Simulation summary

compound; space group; system; method; result; measured
MgBH3; Pnma, orthorhombic; -; r2SCAN; computed band-gap energy 1.4 eV; -
Al2SiO5; C2/c, monoclinic; -; SCAN; ΔH_f -3.2 eV/atom; Al2SiO5 (sillimanite, Pnma): formation enthalpy -2586.1 kJ/mol (298.15 K)
HfNbS; P4/nmm, tetragonal; -; MS2; computed band-gap energy 0.0 eV; -
ZnSn3Sb2; Pmma; (013) surface; r2SCAN+rVV10; work function φ 4.7 eV; -
K3BiO4; P2/c, monoclinic; -; HSE06; computed smallest direct gap 2.64 eV; -
BaZn2S3; Cc, monoclinic; -; r2SCAN; "volumetric mass density 4.32 g/cm^3; energy relative to competing phases 34 meV per atom; crystal binding energy relative to isolated atoms 3.75 eV/atom"; -
Cu3Ga5P2Se6; I-43m, cubic; -; HSE06; computed smallest direct gap 1.48 eV; -
Hf5C4O; C2/m, monoclinic; -; the RPA on the bulk modulus (on r2SCAN's orbitals); random phase approximation (RPA) bulk modulus B 246 GPa; -
GaSnO2; Immm, orthorhombic; -; r2SCAN+rVV10; average volume per atom 15 A^3/atom; -
Y3O3TeCl; R3m, rhombohedral; -; r2SCAN; average volume per atom 19 A^3/atom; -
V2O5; P21/c; -; r2SCAN+rVV10; "volumetric mass density 3.89 g/cm^3; energy relative to competing phases 80 meV per atom; crystal binding energy relative to isolated atoms 5.84 eV/atom"; "V2O5 (Pmmn): density 3.36 g/cm³ (293 K); V2O5 (orthorhombic, Pmmn): cohesive energy 3802 kJ/mol (atomization energy at 0 K)"
Sr2HgPb; P4/mmm, tetragonal; -; r2SCAN; magnetic moment per atom 0.0 μ_B/atom; -
Ag3VO4; C2, monoclinic; -; r2SCAN; "volumetric mass density 6.17 g/cm^3; energy relative to competing phases 42 meV per atom; crystal binding energy relative to isolated atoms 4.30 eV/atom"; -
BiVSiO6; P-6c2, hexagonal; -; r2SCAN+rVV10; magnetic moment per atom 0.0 μ_B/atom; -
Mn3Sn2; P-6m2, hexagonal; -; the learned potential PET-OMATPES, at its own relaxed structure and not DFT's; "mean atomic volume of the MLFF-optimized structure 19.48 A^3/atom; formation energy ΔE_f with structures relaxed and evaluated by a machine-learned interatomic potential -0.070 eV/atom; ML-potential decomposition energy (negative if stable, all structures relaxed with the same potential) 79 meV per atom"; -
LiPN2; P41212, tetragonal; -; HSE06; computed smallest direct gap 5.92 eV; -
BiFe3O6; P21/c, monoclinic; -; r2SCAN+U+rVV10; "maximum atomic magnetic moment μ_max 3.95 μB; magnetization 0.00 T; energy gain of the FM state over the most stable alternative spin configuration -115 meV per magnetic atom"; -
MgIr2Zn5; Pmm2, orthorhombic; -; HSE06; computed band-gap energy 0.0 eV; -
BiPO4; P31m, trigonal; -; r2SCAN; "volumetric mass density 6.08 g/cm^3; energy relative to competing phases 297 meV per atom; crystal binding energy relative to isolated atoms 4.63 eV/atom"; BiPO4 (P21/m): density 6.323 g/cm³
InF; P4/nmm; -; r2SCAN; average volume per atom 20 A^3/atom; -
Heusler Co2TiSn; -; j: 0.44, double counting: fixed, bands: r2scan, kelvin: 600; r2SCAN+DMFT at 600 K with J = 0.44 eV and a fixed double counting; relative DMFT spectral weight of the magnetic ions at the poorer gap edge (taken as 0 for no gap or a gap set by a wide band) 0.00 %; -
spinel MgSc2Se4; -; -; HSE06; computed band-gap energy 2.0 eV; optical gap 2.3 eV (a weak edge, below a stronger one near 2.8 eV, at 295 K, from a Tauc plot of absorption, on a powder)
Fe3In2O6; P-1; -; r2SCAN+U; computed smallest direct gap 0.99 eV; -
RbRuO2; Cmcm, orthorhombic; -; r2SCAN; average volume per atom 22 A^3/atom; -